Formula & Symmetry & System & expt. & Theory & Remark & Result \\
\hline
ilmenite cadmium metastannate & - & Si replacing O, substitution level 1/24 & undoped CdSnO3 (ilmenite, R-3): band gap 3.07 eV & r²SCAN+D3(BJ) & - & calculated largest gap near EF 1.417 eV; calculated electronic gap between occupied and empty levels 0.584 eV \\
TlNaK2I4 & P2/m & S replacing I (next to 3 K, 2 Na and 1 Tl), substitution level 1/16 & - & DFT-HSE06 & - & calculated largest gap near EF 2.692 eV; calculated electronic gap between occupied and empty levels 1.121 eV; net μ_spin per cell 1 μ_B; largest local spin magnetic moment μ_spin 0.369 μ_B \\
Sn2Ge2SeTe3 & R3m & Au replacing Ge (next to 3 Se and 3 Te), substitution level 1/8 & - & DFT-HSE06 & - & calculated largest gap near EF 0.343 eV; calculated electronic gap between occupied and empty levels 0.000 eV \\
enargite-type copper selenophosphate & - & Mn replacing Cu (site 2 of 2), substitution level 1/12 & undoped Cu3PSe4 (Pmn21): band gap 1.35 eV (optical band gap) & TPSSh & doubtful: the result may owe much to the strain of another method's geometry & calculated largest gap near EF 0.420 eV; calculated electronic gap between occupied and empty levels 0.420 eV \\
silica & I-42d & Ga replacing Si, substitution level 1/16 & undoped SiO2 (phase not stated): band gap 9.0 eV (indirect) & DFT-HSE06 & - & calculated largest gap near EF 6.692 eV; calculated electronic gap between occupied and empty levels 0.337 eV; net μ_spin per cell 1 μ_B; largest local spin magnetic moment μ_spin 0.160 μ_B \\
kesterite CZTS & - & As replacing Zn, substitution level 1/4 & - & DFT-HSE06 & - & calculated largest gap near EF 1.117 eV; calculated electronic gap between occupied and empty levels 0.000 eV \\
Sn2Be2P3As & C2 & Pb replacing Sn, substitution level 1/12 & - & DFT-PBEsol & - & calculated largest gap near EF 0.556 eV; calculated electronic gap between occupied and empty levels 0.556 eV \\
Ti2NiO5 & Cmcm & - & - & r²SCAN+rVV10 & - & calculated largest gap near EF 1.399 eV; calculated electronic gap between occupied and empty levels 1.399 eV \\
AlGaNiO4 & Imma & Sn replacing Ga, substitution level 1/4 & - & DSH & not the ground state; doubtful: the moment doesn't fit the electron count, so bands are partly filled on this k-mesh & calculated largest gap near EF 2.952 eV; calculated electronic gap between occupied and empty levels 0.000 eV; net μ_spin per cell 8 μ_B; largest local spin magnetic moment μ_spin 1.794 μ_B \\
SnCd2SiAs4 & I-4 & - & - & LAK & - & calculated largest gap near EF 0.878 eV; calculated electronic gap between occupied and empty levels 0.878 eV \\
AlCuSSe & Cc & - & - & DFT (LDA) & - & calculated largest gap near EF 1.195 eV; calculated electronic gap between occupied and empty levels 1.195 eV \\
In2SeS & P3m1 & neutral S interstitial, 36-atom cell & - & r²SCAN0 & - & calculated largest gap near EF 2.150 eV; calculated electronic gap between occupied and empty levels 2.150 eV \\
BiSrSe2F & - & two-dimensional crystal & - & DFT-PBEsol & - & calculated largest gap near EF 0.810 eV; calculated electronic gap between occupied and empty levels 0.810 eV \\
In5As3S3 & Pm & neutral vacancy on the As sublattice (site 2 of 2), 33-atom supercell & - & DFT-HSE06 & - & calculated largest gap near EF 0.749 eV; calculated electronic gap between occupied and empty levels 0.000 eV \\
beta-silicon nitride & - & Pb replacing Si, Pb doping level: 4.17% & undoped Si3N4 (amorphous): band gap 5.0 eV (approximate value) & B3PW91 & - & calculated largest gap near EF 4.584 eV; calculated electronic gap between occupied and empty levels 4.584 eV \\
InSc6YN8 & C2/m & neutral In-on-Sc antisite defect (site 1 of 3), 32-atom supercell & - & DFT (LDA) & - & calculated largest gap near EF 0.669 eV; calculated electronic gap between occupied and empty levels 0.669 eV \\